First-principles data

crystal  space group  system  method  remark  result  lab value
SnGe2Si2  Imm2, No. 44  -  PET-MAD-S 1.6 (machine-learned potential)  -  B_0 66 GPa  -
YNi2B2C  I4/mmm, No. 139  (100) in-plane biaxial strain of +1.2%  r²SCAN+rVV10  -  DOS within ~0.2 eV of E_F 0.512 states/eV per atom  -
TiAlC2  P4/mmm, No. 123  -  LDA  -  B_0 240 GPa  -
Hg6Se5S  C2, No. 5  -  r2SCAN  doubtful: it includes the strain energy of another functional's geometry  ΔE_f -0.2 eV atom⁻¹  -
Li4Zr2Se3S3  Cm, No. 8  -  PBEsol  doubtful  average high-frequency dielectric constant 7.529; mean long-wavelength refractive index 2.744  -
MgCaTe2  P4/mmm, No. 123  -  PBEsol  -  V/N 29 Å^3/atom  -
CV2  P-3m1  -1.2% uniaxial strain along [11-20]  LDA  -  V/N 10 Å^3/atom  unstrained CV2 (Pbcn): volume 10.99 Å³/atom (diffraction)
PbSn5S6  C2/m, No. 12  -  MACE-MPA-0 (machine-learned potential)  -  V/N 25 Å^3/atom  -